First-principles data

[DFT-r2SCAN] La6Se8Y in Fm-3m: volume = 29.9 Å³ per atom
[PET-OMAD-S (machine-learned potential)] Sr2Ca2Sb2S in I4/mmm: bulk modulus = 40 GPa
[DFT-PBEsol] CsO5RbSb2 in P1, fixed CsRbBi2O5 cell: mean distance to the nearest neighbour = 2.158 Å, mean distance from the Sb site to its 5 nearest neighbours = 2.163 Å
[DFT-r2SCAN] AlIn2O6Ru in R-3: formation energy = -1.90 eV per atom
[DFT-PBEsol] Cu3InSrTe4 in Ama2: electron effective mass = 0.50 electron masses
[PET-MAD-S 1.6 (machine-learned potential)] Zn4P2ClI in R-3m: lowest optical phonon at the zone centre (negative if imaginary) = -90.42 cm⁻¹
[HSEsol] B3CCo2Gd2 in P1, P = 3 GPa: calculated band gap = 0.00 eV
[DFT-r2SCAN] Hg6Pb2SSe4Te3 in Fmm2, fixed Pb2Cd6Se4Te3S cell: electron effective mass = 0.22 electron masses
[DFT-HSE06] Cu2GeO3 in Imm2 (remark: doubtful: it relaxed to a cell whose proportions differ from the given one's by over 8%): calculated smallest direct gap = 1.351 eV
[DFT-r2SCAN] AgAuSn4 in Imma: volume = 25.4 Å³ per atom
[DFT (LDA)] C6H8O4 in P1, biaxially strained by +1.2% in the (010) plane: calculated smallest direct gap = 3.255 eV
[SevenNet-0 (machine-learned potential)] Mn2NbSc in P4/mmm: volume = 14.9 Å³ per atom
[PBEsol+SOC] CoFeNiV in Pmmm (remark: doubtful): density of states within about 0.2 eV of the Fermi level = 0.567 states/eV per atom, largest spin moment on one atom = 1.722 μB, largest orbital moment on one atom, in size = 0.034 μB
[optB88-vdW+U] Cd5CuO6 in P31m: density of states within about 0.4 eV of the Fermi level = 0.101 states/eV per atom, spin polarisation near the Fermi level = -20.16 %, largest spin moment on one atom = 0.744 μB
[DFT-PBEsol] Cd2InNaS4 in Pmm2: median energy of the optical transitions = 5.141 eV, energy relative to the I-42m order = 49.14 meV/atom
[DFT-r2SCAN] Ni2Ti in Fd-3m: volume = 12.2 Å³ per atom
[MACE-MPA-0 (machine-learned potential)] AuCdSb in P6_3mc: elastic constant C44 = 13.95 GPa, Poisson's ratio (Hill average) = 0.422, longitudinal speed of sound in a polycrystal = 2.689 km/s, transverse speed of sound in a polycrystal = 0.988 km/s, elastic Debye temperature = 115.0 K
[DFT-PBEsol] AlLaO6ScY in R3: bulk modulus = 168 GPa
[HSE06+D3] C4H12Si in Pnma, P = 8 GPa: lattice constant a = 11.53 Å, lattice constant b = 6.902 Å, lattice constant c = 5.571 Å, density = 1.322 g/cm³, mean distance to the nearest neighbour = 1.127 Å, shortest distance from C to its first shell of neighbours = 1.081 Å; vs lab value: C4H12Si (Pnma): a = 13.131, b = 8.198, c = 6.329 Å (single crystal, 100 K, single-crystal X-ray diffraction, on the paper's own axes)
[DFT-PBEsol] Pb4S4SeZn in R3m: hole mass (harmonic mean over directions) = 0.684 m_e
[WC] Cu3Ti-type Cu3Sn, +2.4% [010] uniaxial strain: density of states within about 0.2 eV of the Fermi level = 0.258 states/eV per atom
[DFT-HSE06] Pb2YSbO6 in Fm-3m, on the lattice of Ba2YSbO6: calculated smallest direct gap = 3.616 eV, median energy of the optical transitions = 7.414 eV
[DFT-PBEsol] AgCu4Dy in F-43m, +2% (111) biaxial strain, out-of-plane dimension fixed (remark: doubtful: the reference from which the result counts may be unsound): energy relative to the unstrained cell = -11.25 meV/atom
[DFT-HSE06] RhSn2 in Cmce, -2% [100] uniaxial strain: calculated band gap = 0.00 eV; vs lab value: unstrained RhSn2 (C16, I4/mcm): band gap = 0 eV (a metal, no gap)
[DFT-PBEsol] CaPdCuGa2 in I-4m2, at 2.5 GPa (remark: doubtful: it relaxed to a cell whose proportions differ from the given one's by over 8%): density of states within about 0.2 eV of the Fermi level = 0.507 states/eV per atom
[DFT-PBEsol] In2SnTi5 in I4/mmm: volume = 17.9 Å³ per atom
[PET-MAD-S 1.6 (machine-learned potential)] AlIn6P2Sb5 in R3m: lowest optical phonon at the zone centre (negative if imaginary) = 21.95 cm⁻¹
[PET-OMat-S (machine-learned potential)] Au3Mg4Ru in P4/mmm: shear modulus (Hill average) = 31.03 GPa, Young's modulus (Hill average) = 82.97 GPa, elastic constant C11 = 104.7 GPa, elastic constant C12 = 76.02 GPa, elastic constant C13 = 74.89 GPa, elastic constant C33 = 101.2 GPa
[LDA (VWN)] NaPo2Y in R-3m: hole mass (harmonic mean over directions) = 0.207 m_e
[SevenNet-0 (machine-learned potential)] Al7NP3As3 in R3m: volume = 20.2 Å³ per atom
[DFT-PBEsol] NiPtOCl2 in C2/c (remark: without LO-TO splitting): highest zone-center phonon = 684 cm⁻¹
[rVV10] PtS4Zr in P2/m: electron effective mass = 0.43 electron masses